Calculated properties

r2SCAN+rVV10 run on tetragonal K3NaW2Tc2O12 (space group I-42d, tetragonal) finished: lowest hole effective mass in any crystal direction = 0.52 m_e, largest principal effective mass of holes = 7.41 m_e, density of states effective mass of holes mdh = 9.27 m_e, splitting between the top two valence bands at the VBM = 0.00 eV, minimum VB1–VB2 splitting over states near the VBM = 0.00 eV, magnitude of the exchange splitting of the valence band edge = 0.00 eV
DFT (PBE) run on rhombohedral InP3 (space group R-3m, rhombohedral) finished: atomic volume = 21 A^3/atom [experiment: volume = 19.79 Å³/atom (diffraction)]
r2SCAN meta-GGA run on orthorhombic CsNp2Se6 (space group Immm, orthorhombic) finished: ΔEf = -1.5 eV per atom
r2SCAN meta-GGA run on orthorhombic ThVO4F (space group Cmce, orthorhombic) finished: atomic volume = 16 A^3/atom
r2SCAN meta-GGA run on trigonal Li2SiN2 (space group P-3m1, trigonal) finished: atomic volume = 8 A^3/atom
r2SCAN meta-GGA run on Pd2AgSn (space group Fm-3m) finished: ΔEf = -0.4 eV per atom
DFT (PBE) run on Mn4Pt4N (space group P4/mmm) finished: atomic volume = 14 A^3/atom
PBEsol, Reuss's bound at 300 K run on BiScO3 (space group R3c) finished: PBEsol Reuss bulk modulus KR at room temperature = 95 GPa
r2SCAN meta-GGA run on CuCr2Se3Cl (space group R-3m) finished: atomic volume = 21 A^3/atom
r2SCAN+rVV10 run on cubic ScMnRh2 (space group Fm-3m, cubic) finished: maximum atomic magnetic moment μ_max = 3.93 μB, net magnetization = 0.86 T, absolute spin polarisation at the Fermi level = 49 %, energy gain of the FM state over the most stable alternative spin configuration = 33.4 meV per magnetic atom
r2SCAN meta-GGA run on hexagonal VO (space group P6_3/mmc, hexagonal) finished: calculated density = 5.81 g/cm³, cohesive energy Ec = 5.69 eV per atom [experiment: VO (Fm-3m): density = 5.55 g/cm³ (298 K), cohesive energy = 1195 kJ/mol (heats of formation)]
r2SCAN meta-GGA run on tetragonal MoCuSi2 (space group P4/nmm, tetragonal) finished: shear modulus = 80 GPa, E-modulus = 209 GPa